First-principles data

vdW-DF2 gives the Bi_In defect (site 1 of 2) in cubic indium sesquioxide (sublattice concentration 1/16) (remark: doubtful: it includes the strain energy of another functional's geometry) a ΔE_sub of 1.0 eV.
vdW-DF2 gives I substituting for Te in Hg3STe2 (C2) (1 in 8) (remark: doubtful: it includes the strain energy of another functional's geometry) a ΔE_sub of -0.3 eV.
r²SCAN+D4 predicts that a (100)-oriented surface of tetragonal SrAg₅In (I-4m2, No. 119) (3.6 Å slab) has a surface energy of 1.0 J m-2.
HSE06 gives the (101) surface of Ni2AuSn (I4/mmm) (8.8 Å film) a calculated energy gap of 0.0 eV.
HSEsol predicts that the neutral v_Zn defect in hexagonal YRh₂Zn₃ (P6/mmm, No. 191) (calculated in a cell of 36 atoms) has an electronic DOS in a window of about ±0.4 eV centered on the Fermi energy of 0.407 states/eV per atom.
PBEsol predicts that a neutral Pt-on-Ca antisite in CaPt3P (Pm) (30-atom cell, from the pure elements) has a formation energy E_f of 3.3 eV.
PBEsol gives the Si_Al defect in tetragonal NbPd₂Al (P4/mmm, No. 123) (sublattice concentration 1/8) a ΔE_sub of 0.7 eV.
HSE06 predicts that the neutral v_Pd defect (site 1 of 3) in orthorhombic SrPd₁₂ (Immm, No. 71) (in the palladium-rich limit, using a cell of 26 atoms) (remark: doubtful: it includes the strain energy of another functional's geometry) has a formation energy E_f of 1.2 eV.
PET-OMat-S (machine-learned potential) predicts that tetragonal IrRhGa₈Al₂ (I422, No. 97) has an enthalpy of formation of -0.4 eV per atom.
PBEsol predicts that the (11-20) surface of Ag3Cu (R-3m) (7.0 Å film) has an electronic DOS in a window of about ±0.2 eV centered on the Fermi energy of 0.264 states/eV per atom.
r²SCAN+SOC gives the neutral v_Ca defect in hexagonal Ba₃CaGa₃ (P6₃/mmc, No. 194) (42-atom simulation cell, with respect to the elemental phases) (remark: doubtful: it includes the strain energy of another functional's geometry) a formation energy E_f of 0.2 eV.
HSEsol gives monoclinic Nb₂WSi₃Ge₃ (C2, No. 5) a polycrystalline shear wave velocity of 4.274 km s⁻¹ and a Debye temperature (elastic) of 575.0 K.
PET-OMAD-S (machine-learned potential) gives a (110)-oriented surface of tetragonal MgZr₂Pt (P4mm, No. 99) (7.0 Å slab) a surface energy of 1.5 J m-2.
PBEsol gives the K_Y defect (site 2 of 4) in rhombohedral Ba₃Y₄O₉ (R3, No. 146) (sublattice concentration 1/8) a calculated largest energy gap near the Fermi level of 2.621 eV and a calculated HOMO-LUMO gap of 0.000 eV. In the lab, undoped Ba3Y4O9 (R3) shows a band gap of 5.59 eV (powder, diffuse reflectance).
r2SCAN gives MgY2ZnCd3 (Cm) a polycrystalline shear wave velocity of 2.085 km s⁻¹ and a Debye temperature (elastic) of 243.7 K.
PBEsol predicts that hexagonal Hf₆GaBi₂ (P-62m, No. 189) has a cell volume per atom of 21 Å³/atom.
PBEsol+SOC gives hexagonal CrIr₃ (P6₃/mmc, No. 194) an electronic DOS in a window of about ±0.4 eV centered on the Fermi energy of 0.844 states/eV per atom, a maximum atom-resolved spin moment of 0.966 μB and a largest single-atom μ_orb (magnitude) of 0.063 μB.
LDA predicts that a (110)-oriented surface of inverse Heusler Mn₂CoGe (8.0 Å slab) (remark: doubtful: the run may have ended in a false, metastable or unconverged electronic or spin state) has an electron spin polarization in an energy window around EF of -1.21 %.
HSE06 predicts that orthorhombic La₂BiSbO₄Te₂ (Amm2, No. 38) has a calculated energy gap of 1.3 eV.
HSE12 predicts that the (010) surface of Hg2Zn2STe3 (Cm) (6.5 Å film) has a calculated energy gap of 2.4 eV.
HSE06 gives tetragonal CaYPd₅Ge₂ (P4/mmm, No. 123) an electronic DOS in a window of about ±0.4 eV centered on the Fermi energy of 0.390 states/eV per atom.
HSEsol gives a (10-11)-oriented surface of rhombohedral Cu₇In₆ (R-3m, No. 166) (8.9 Å slab) an electronic DOS in a window of about ±0.2 eV centered on the Fermi energy of 0.243 states/eV per atom.
PBEsol predicts that cubic Fe₁₆Al₁₅Pt (Fm-3m, No. 225) has a cell parameter a of 11.40 angstrom.
r2SCAN gives monoclinic MgInAlO₄ (Cm, No. 8) a cell parameter a of 10.30 angstrom, a cell length b of 6.071 angstrom and a unit-cell edge length c of 5.998 angstrom.